At the optB88-vdW level, tetragonal Cl6 K1 Nb1 (space group I4̄m2) shows a V/N of 29.1 Å^3/atom.

At the EAM (force field) level, D022 TaNi3 (space group I4/mmm) shows a V/N of 11.9 Å^3/atom. When TaNi3 (I4/mmm) is measured, the volume is 12.26 Å³/atom (diffraction).

According to DFT-PBE, Co4Al3C2 (space group P4/mmm) has a V/N of 10.1 Å^3/atom.

According to MACE-MPA-0 (machine-learned potential), hexagonal Ba3 O9 Sn1 Ta2 (space group P6₃/mmc) has a V/N of 17.0 Å^3/atom.

According to DFT-PBEsol, YIn4N5 (space group I4/m) (-0.75% biaxial strain in the (001) plane) has a V/N of 12.8 Å^3/atom.

At the PET-OMAD-S (machine-learned potential) level, trigonal Ag2 Au3 Pt4 Sn3 (space group P3̄m1) (at 3 GPa) shows a V/N of 17.0 Å^3/atom.

At the DFT-PBEsol level, orthorhombic Nb1 Si4 Ti2 Zr1 (space group Pmmm) shows a V/N of 15.3 Å^3/atom.

At the DFT-PBEsol level, fluorite-type LaH₂ shows a V/N of 14.6 Å^3/atom. Experiment gives LaH2 (Fm-3m) a volume of 15.17 Å³/atom (diffraction).

At the DFT (LDA) level, trigonal Al1 As1 Ga3 N3 (space group P3m1) shows a V/N of 13.1 Å^3/atom.

According to PET-OMat-S (machine-learned potential), Cd2STe (space group R-3m) has a V/N of 24.8 Å^3/atom.

According to DFT-PBE, monoclinic Al1 In2 O6 Sc1 (space group Cm) has a V/N of 12.2 Å^3/atom.

According to DFT-PBEsol, wurtzite BN (+1% uniaxial strain along [1-100]) has a V/N of 6.0 Å^3/atom. Measurements on unstrained BN (F-43m) find a volume of 5.91 Å³/atom (diffraction).

According to DFT-PBEsol, marcasite-type OsSb₂ has a V/N of 21.3 Å^3/atom. Measurements on it find a volume of 21.26 Å³/atom (diffraction).

According to PET-MAD-S 1.6 (machine-learned potential), tetragonal Ge1 Sb2 Se4 (space group I4̄m2) has a V/N of 26.3 Å^3/atom.

At the PET-OMat-S (machine-learned potential) level, LuAlO3 (space group P63/mmc) shows a V/N of 11.4 Å^3/atom.

At the PET-MAD-S 1.6 (machine-learned potential) level, rhombohedral ordered Sc₀.₈In₀.₂N (space group R3̄m) shows a V/N of 11.5 Å^3/atom.

According to PET-MAD-S 1.6+D3(BJ) (machine-learned potential), monoclinic ordered Hf₀.₇₅Zr₀.₂₅S₁.₅Se₀.₅ (space group Pm) (+3% biaxial strain in the (001) plane) has a V/N of 24.1 Å^3/atom.

At the SevenNet-l3i5 (machine-learned potential) level, trigonal Fe3 S1 Se2 (space group P3m1) shows a V/N of 17.4 Å^3/atom.

According to DFT (LDA), CuS (space group P63mc) has a V/N of 16.4 Å^3/atom. When CuS (P63/mmc) is measured, the volume is 17.01 Å³/atom (diffraction).

According to DFT-PBEsol, tetragonal Cr1 Hf1 N3 Zr1 (space group I4mm) has a V/N of 10.8 Å^3/atom.

According to DFT-PBEsol, paraelectric LiTaO₃ (at 8 GPa) has a V/N of 10.1 Å^3/atom. Experiment gives LiTaO3 (R3c) at ambient pressure a volume of 10.56 Å³/atom (diffraction).

At the PET-OMAD-S (machine-learned potential) level, rhombohedral Ba1 Pb1 S2 (space group R3̄m) (-2% uniaxial strain along [11-20]) shows a V/N of 28.7 Å^3/atom.

According to MACE-MPA-0 (machine-learned potential), orthorhombic ordered Zr₀.₅Ti₀.₅TaSi₂ (space group Pmm2) (-1.5% uniaxial strain along [010]) has a V/N of 16.0 Å^3/atom.

At the PBE+D3(BJ) level, tetragonal BiOCl (space group P4/nmm) (at 2 GPa) shows a V/N of 18.1 Å^3/atom. In the lab, BiOCl (P4/nmm) at ambient pressure shows a volume of 18.59 Å³/atom (diffraction).

At the MACE-MPA-0+D3(BJ) (machine-learned potential) level, orthorhombic ordered SnZr₀.₅Ti₀.₅O₃ (space group Pmm2) shows a V/N of 14.2 Å^3/atom.

According to DFT-PBE, RhAuPb4 (space group I422) has a V/N of 25.1 Å^3/atom.

According to DFT-r2SCAN, As1 In1 (-1% uniaxial strain along [001]) has a V/N of 28.4 Å^3/atom. Experimentally, unstrained As1 In1 (F-43m) has a volume of 27.79 Å³/atom (diffraction).

At the rev-vdW-DF2 level, orthorhombic Al2 As1 B2 N3 (space group Pmm2) shows a V/N of 12.2 Å^3/atom.

According to DFT-PBE, Al3SbAs2 (space group P3m1) (remark: doubtful) has a V/N of 25.7 Å^3/atom.

According to DFT (LDA), tetragonal Cu1 Ga3 La1 (space group I4̄m2) has a V/N of 18.0 Å^3/atom. Measurements on Cu1 Ga3 La1 (I4mm) find a volume of 19.17 Å³/atom (293 K, diffraction).

According to DFT-PBE, rhombohedral Co1 Ni3 Si4 (space group R3) (-1.5% biaxial strain in the (0001) plane) has a V/N of 11.1 Å^3/atom.

According to SevenNet-l3i5+D3(BJ) (machine-learned potential), orthorhombic Bi1 O4 Ta1 (space group Cmc2₁) has a V/N of 13.9 Å^3/atom. Measurements on Bi1 O4 Ta1 (Pnna) find a volume of 13.72 Å³/atom (diffraction).